Calculated properties

When AgCu$_{4}$(AsO$_{4}$)$_{3}$ (C2/c, #15) (temp. 300 K) is calculated with r²SCAN, the lattice thermal conductivity κ$_{L}$ in the a direction is 1.9 W m⁻¹ K⁻¹, the lattice thermal conductivity along the b axis is 1.9 W m⁻¹ K⁻¹ and the κ$_{L}$ along c is 0.94 W m⁻¹ K⁻¹.
When KMgBi (P4/nmm, #129) (temp. 300 K) is calculated with r²SCAN+rVV10, the lattice thermal conductivity κ$_{L}$ in the a direction is 4.1 W m⁻¹ K⁻¹, the lattice thermal conductivity along the b axis is 4.1 W m⁻¹ K⁻¹ and the κ$_{L}$ along c is 1.3 W m⁻¹ K⁻¹. In the lab, KMgBi (P4/nmm) shows a thermal conductivity of 3.4 W/(m K) (single crystal, in the basal plane, 300 K, steady-state heater and sink) and a thermal conductivity of 0.929 W/(m K) (single crystal, along c, 300 K, steady-state heater and sink).
We ran r²SCAN on c-trizirconium tetranitride (I-43d, #220) (temp. 600 K) and found that its κ$_{lat}$ is 3.8 W m⁻¹ K⁻¹, its lattice thermal conductivity κ$_{pure}$ of isotopically pure material is 4.2 W m⁻¹ K⁻¹, its phonon thermal conductivity for a grain size of 100 nm is 3.5 W m⁻¹ K⁻¹, its lattice contribution to the thermal diffusivity is 1.1 mm²/s, its volumetric heat capacity at constant volume is 3.45 MJ/(m³ K) and its heat-capacity-weighted mean anharmonic linewidth relative to frequency (%) is 3.2.
We ran r²SCAN+U on Bi$_{3}$CoO$_{7}$ (Ama2, #40) (temp. 600 K) and found that its lattice thermal conductivity κ$_{L}$ in the a direction is 1.7 W m⁻¹ K⁻¹, its lattice thermal conductivity along the b axis is 1.3 W m⁻¹ K⁻¹ and its κ$_{L}$ along c is 1.1 W m⁻¹ K⁻¹.
We ran r²SCAN+U on Zn$_{2}$V$_{3}$O$_{8}$ (C2/m, #12) (temp. 300 K) and found that its lattice thermal conductivity κ$_{L}$ in the a direction is 4.1 W m⁻¹ K⁻¹, its lattice thermal conductivity along the b axis is 4.4 W m⁻¹ K⁻¹ and its κ$_{L}$ along c is 6.3 W m⁻¹ K⁻¹.
We ran r²SCAN on YAsO$_{3}$ (R3m, #160) (temp. 300 K) and found that its lattice thermal conductivity κ$_{L}$ in the a direction is 8.7 W m⁻¹ K⁻¹, its lattice thermal conductivity along the b axis is 8.7 W m⁻¹ K⁻¹ and its κ$_{L}$ along c is 6.2 W m⁻¹ K⁻¹.
When TaVO4 (I41md) (at 300 K) is calculated with r²SCAN+U, the lattice thermal conductivity κ$_{L}$ in the a direction is 12 W m⁻¹ K⁻¹, the lattice thermal conductivity along the b axis is 12 W m⁻¹ K⁻¹ and the κ$_{L}$ along c is 11 W m⁻¹ K⁻¹.
When Y3Al5S12 (Ia-3d) (at 600 K) is calculated with r²SCAN, the κ$_{lat}$ is 1.9 W m⁻¹ K⁻¹, the lattice thermal conductivity κ$_{pure}$ of isotopically pure material is 2.0 W m⁻¹ K⁻¹, the phonon thermal conductivity for a grain size of 100 nm is 1.5 W m⁻¹ K⁻¹, the lattice contribution to the thermal diffusivity is 0.95 mm²/s, the volumetric heat capacity at constant volume is 1.95 MJ/(m³ K) and the heat-capacity-weighted mean anharmonic linewidth relative to frequency (%) is 3.5.
When Mg2ZnO3 (Cmc21) (at 600 K) is calculated with r²SCAN, the κ$_{lat}$ is 13 W m⁻¹ K⁻¹, the lattice thermal conductivity κ$_{pure}$ of isotopically pure material is 14 W m⁻¹ K⁻¹, the phonon thermal conductivity for a grain size of 100 nm is 8.7 W m⁻¹ K⁻¹, the lattice contribution to the thermal diffusivity is 4.1 mm²/s, the volumetric heat capacity at constant volume is 3.24 MJ/(m³ K) and the heat-capacity-weighted mean anharmonic linewidth relative to frequency (%) is 1.7.
When BiCdO2Cl (P21/m) (at 300 K) is calculated with r²SCAN+rVV10, the lattice thermal conductivity κ$_{L}$ in the a direction is 1.2 W m⁻¹ K⁻¹, the lattice thermal conductivity along the b axis is 3.8 W m⁻¹ K⁻¹ and the κ$_{L}$ along c is 2.6 W m⁻¹ K⁻¹.
When BaMg$_{3}$(P$_{2}$O$_{7}$)$_{2}$ (P2$_{1}$/c, #14) (temp. 300 K) is calculated with r²SCAN, the lattice thermal conductivity κ$_{L}$ in the a direction is 3.1 W m⁻¹ K⁻¹, the lattice thermal conductivity along the b axis is 2.4 W m⁻¹ K⁻¹ and the κ$_{L}$ along c is 3.3 W m⁻¹ K⁻¹.
We ran r²SCAN on Ta4AlC3 (P63/mmc) (at 600 K) (remark: metallic, and in good metals electrons carry most of the heat; by r2SCAN, their part is 15 W/(m K) at 300 K; the lattice part leaves out scattering by electrons, so may be too high) and found that its κ$_{lat}$ is 15 W m⁻¹ K⁻¹, its lattice thermal conductivity κ$_{pure}$ of isotopically pure material is 15 W m⁻¹ K⁻¹, its phonon thermal conductivity for a grain size of 100 nm is 10 W m⁻¹ K⁻¹, its lattice contribution to the thermal diffusivity is 5.1 mm²/s, its volumetric heat capacity at constant volume is 3.00 MJ/(m³ K) and its heat-capacity-weighted mean anharmonic linewidth relative to frequency (%) is 0.84.